{"formula": "Ag2CdSiS4", "sg": "Pmn21", "case": "+0.8% biaxial strain in the (010) plane", "xc": "DFT-HSE06", "mean atomic volume [Å³/atom]": 22.7}
{"formula": "TiAg3LiSe4", "sg": "No. 215", "xc": "SevenNet-l3i5+D3(BJ) (machine-learned potential)", "mean atomic volume [Å³/atom]": 24.4}
{"formula": "Be2SeTe", "sg": "No. 122", "case": "+2.25% biaxial strain in the (100) plane", "xc": "r²SCAN+D3(BJ)", "mean atomic volume [Å³/atom]": 20.0}
{"formula": "WNi2", "sg": "Immm", "xc": "SevenNet-0 (machine-learned potential)", "mean atomic volume [Å³/atom]": 12.5}
{"formula": "Al2TeSe4", "sg": "I4/m", "xc": "PET-OMAD-S (machine-learned potential)", "mean atomic volume [Å³/atom]": 25.0}
{"formula": "In3MgBa2", "sg": "No. 8", "case": "at 1.5 GPa", "xc": "HSE12s+SOC", "mean atomic volume [Å³/atom]": 31.8}
{"formula": "LaYSc2Au4Si4", "sg": "C2/m", "xc": "DFT-PBEsol", "mean atomic volume [Å³/atom]": 19.3}
{"formula": "BaSe2S", "sg": "No. 113", "case": "-3% uniaxial strain along [100]", "xc": "DFT-PBEsol", "mean atomic volume [Å³/atom]": 26.2}
{"formula": "Al2NiSc", "sg": "No. 63", "xc": "DFT-r2SCAN", "mean atomic volume [Å³/atom]": 15.8}
{"formula": "lithium tetraiodoaluminate (LiAlI4)", "sg": "No. 82", "xc": "DFT-r2SCAN", "mean atomic volume [Å³/atom]": 41.4}
{"formula": "Co3ZrB", "sg": "No. 221", "xc": "DFT-r2SCAN", "mean atomic volume [Å³/atom]": 11.3}
{"formula": "Li4NI", "sg": "No. 129", "xc": "PBEsol+D3(BJ)", "mean atomic volume [Å³/atom]": 18.5}
{"formula": "ZnV2O6", "sg": "C2", "case": "+0.75% biaxial strain in the (100) plane", "xc": "PET-OMat-S (machine-learned potential)", "mean atomic volume [Å³/atom]": 14.8}
{"formula": "GaAl3As2BiSb", "sg": "No. 8", "xc": "PET-OMat-S (machine-learned potential)", "mean atomic volume [Å³/atom]": 27.5}
{"formula": "Cs4Au2BiSb", "sg": "Amm2", "xc": "DFT-PBEsol", "mean atomic volume [Å³/atom]": 41.3}
{"formula": "ZnPb2SSe2", "sg": "No. 44", "xc": "DFT (LDA)", "mean atomic volume [Å³/atom]": 23.1}
{"formula": "Li2GaScO4", "sg": "I-4", "xc": "DFT-PBEsol", "mean atomic volume [Å³/atom]": 11.5}
{"formula": "SnSr2", "sg": "No. 225", "case": "at 2 GPa", "xc": "DFT-PBEsol", "mean atomic volume [Å³/atom]": 38.7, "experiment": "SnSr2 (Pnma) at ambient pressure: volume = 37.95 Å³/atom (diffraction)"}
{"formula": "AlCa2LiO4", "sg": "No. 121", "xc": "DFT-r2SCAN", "mean atomic volume [Å³/atom]": 14.0}
{"formula": "WMn2", "sg": "No. 12", "xc": "DFT-PBEsol", "mean atomic volume [Å³/atom]": 12.5}
{"formula": "SiH", "sg": "No. 166", "xc": "DFT (LDA)", "mean atomic volume [Å³/atom]": 14.5, "experiment": "SiH (P-3m1): volume = 17.15 Å³/atom (diffraction)"}
{"formula": "Cu3Ag5", "sg": "No. 123", "case": "+1.5% uniaxial strain along [110]", "xc": "DFT-r2SCAN", "mean atomic volume [Å³/atom]": 15.2}
{"formula": "Hg2GeTe4", "sg": "No. 82", "xc": "MACE-MPA-0+D3(BJ) (machine-learned potential)", "mean atomic volume [Å³/atom]": 32.2}
{"formula": "rock salt magnesium selenide", "sg": "No. 225", "case": "-0.75% uniaxial strain along [111]", "xc": "DFT-r2SCAN", "mean atomic volume [Å³/atom]": 20.3}
{"formula": "Sn2Pb2Se2STe", "sg": "No. 8", "case": "+3% biaxial strain in the (001) plane", "xc": "DFT-r2SCAN", "mean atomic volume [Å³/atom]": 30.2}
{"formula": "InCu4Au", "sg": "No. 216", "xc": "DFT-PBEsol", "mean atomic volume [Å³/atom]": 13.8}
{"formula": "Sr2BiTaO6", "sg": "Fm-3m", "xc": "DFT-HSE06", "mean atomic volume [Å³/atom]": 15.3}
{"formula": "gallium monoxide (GaO)", "sg": "No. 139", "xc": "DFT-PBEsol", "mean atomic volume [Å³/atom]": 13.7}
{"formula": "Mg2Sc3TiC2Sn2", "sg": "No. 69", "xc": "DFT-PBEsol", "mean atomic volume [Å³/atom]": 17.0}
{"formula": "Au2MgSrSi2", "sg": "No. 164", "xc": "DFT-r2SCAN", "mean atomic volume [Å³/atom]": 20.3}
{"formula": "Mg3PI3", "sg": "No. 6", "xc": "WC", "mean atomic volume [Å³/atom]": 34.4}
{"formula": "CaSrO2", "sg": "No. 141", "xc": "DFT-r2SCAN", "mean atomic volume [Å³/atom]": 15.5}